Calculated properties

According to PW91, Ga3N8Nb3 (space group Pm) has a calculated widest gap in the density of states around EF of 1.533 eV and a calculated gap between the highest occupied and lowest unoccupied levels of 1.533 eV.
According to PBE+D3(BJ), a neutral vacancy on the As sublattice (VAs) (site 2 of 3) in AlAs3Ga5P3 (space group Pm) (periodic cell with 24 atoms) has a calculated widest gap in the density of states around EF of 0.286 eV and a calculated gap between the highest occupied and lowest unoccupied levels of 0.000 eV.
According to rSCAN, Hf substituting for Y (site 2 of 2) in Y2TaNbO8 (space group C2) (1 in 4) has a calculated widest gap in the density of states around EF of 3.277 eV and a calculated gap between the highest occupied and lowest unoccupied levels of 0.487 eV.
According to WC, an Y-on-Sc substitution (YSc) in ordered Sc0.25In0.25Al0.5N (space group I-4) (1 of 4 replaced) has a calculated widest gap in the density of states around EF of 2.310 eV and a calculated gap between the highest occupied and lowest unoccupied levels of 2.310 eV.
At the HSE06 level, a P-on-O substitution (PO) (site 4 of 4) in CuGaO8W2 (space group P2) (1 of 16 replaced) (remark: doubtful) shows a calculated widest gap in the density of states around EF of 0.515 eV, a net magnetic moment of the simulation cell (spin only) of 1 μB and a highest spin moment of any atom of 0.655 μB.
According to r2SCAN+D3(BJ), La substituting for Ba in BaSrHfTiO6 (space group F-43m) (1 in 4) has a calculated widest gap in the density of states around EF of 3.216 eV and a calculated gap between the highest occupied and lowest unoccupied levels of 0.000 eV.
According to PBEsol, double perovskite AlH6LiNa2 has a calculated widest gap in the density of states around EF of 2.493 eV and a calculated gap between the highest occupied and lowest unoccupied levels of 2.493 eV.
At the PBEsol level, the neutral C interstitial (C_{i}) in rutile (titanium(IV) oxide) (periodic cell with 24 atoms) shows a calculated widest gap in the density of states around EF of 1.594 eV and a calculated gap between the highest occupied and lowest unoccupied levels of 0.000 eV. In the lab, undoped TiO2 (rutile, P42/mnm) shows a band gap of 3.0 eV (bulk).
According to GFN1-xTB (tight binding), an As-on-S substitution (AsS) (site 3 of 3) in ordered WS1.5Se0.5 (space group Cm) (1 of 18 replaced) (remark: doubtful: it relaxed to a cell whose proportions differ from the given one's by over 8%) has a calculated widest gap in the density of states around EF of 1.197 eV and a calculated gap between the highest occupied and lowest unoccupied levels of 0.000 eV.
At the HSE06@PBE level, ordered GaSe0.5S0.5 (space group P3m1) shows a calculated widest gap in the density of states around EF of 1.882 eV and a calculated gap between the highest occupied and lowest unoccupied levels of 1.882 eV.
According to HSEsol, LaNbO4 (space group I41/a) has a calculated widest gap in the density of states around EF of 5.634 eV and a calculated gap between the highest occupied and lowest unoccupied levels of 5.634 eV. As measured, LaNbO4 (monoclinic fergusonite, C2/c) has a band gap of 4.35 eV (powder, UV-vis diffuse reflectance).
At the PBEsol+D3 level, a Sn-on-Sb substitution (SnSb) in a sheet of BiSbTe3 (1 of 4 replaced) (remark: doubtful: the moment doesn't fit the electron count, so bands are partly filled on this k-mesh) shows a calculated widest gap in the density of states around EF of 0.434 eV and a calculated gap between the highest occupied and lowest unoccupied levels of 0.000 eV.